Calculated properties

Formula & Space group & Case & expt. & Theory & Remark & Ionization potential [eV] \\
\hline
LaYO3 & P21/m & (010) surface, 3.8 Å film & - & LDA & - & 4.95 \\
rutile germanium oxide(100) & P42/mnm & film thickness 11.1 Å & - & HSE06@PBE & - & 9.77 \\
B3BiAsSb(11-20) & P3m1 & film thickness 3.7 Å & - & HSE06 & - & 5.35 \\
orthorhombic GeS & Pnma & sheet, 2 layers & GeS (orthorhombic (GeS-type, Pnma)): ionisation energy = 5.7 eV (photoemission) & rev-vdW-DF2 & - & 5.10 \\
CuInSe2 & Pmn21 & (100) surface, 8.3 Å film & CuInSe2 (I-42d): ionisation energy = 5.65 eV (single crystal, (011) face, photoelectron spectroscopy) & PBE+D3 & - & 4.71 \\
2H-SiC & P63mc & (10-10) surface, 13.4 Å film, hydrogen-capped & - & r2SCAN & - & 5.13 \\
ordered Cd0.5Zn0.5Se(11-20) & P3m1 & film thickness 4.1 Å & - & rev-vdW-DF2 & - & 6.13 \\
tetragonal hafnium dioxide(100) & - & film thickness 3.5 Å & - & HSE06@PBE & - & 7.17 \\
indium zinc sulfide (ZnIn2S4) & - & neutral vacant S site (Va_S) (next to 3 In and 1 Zn) in a sheet, 28-atom supercell & - & PBE+D3 & doubtful & 6.12 \\
Zn5MgO6(10-10) & P31m & film thickness 4.9 Å & - & PBE+D3(BJ) & - & 6.24 \\
cubic gallium(III) arsenide(110) & - & film thickness 18.1 Å & ionisation energy = 5.47 eV ((110) face, 300 K, photoelectric threshold) & r2SCAN & - & 5.17 \\
3R-molybdenum(IV) selenide & - & 2D slab, 3-layer-thick film & - & LDA & doubtful & 5.26 \\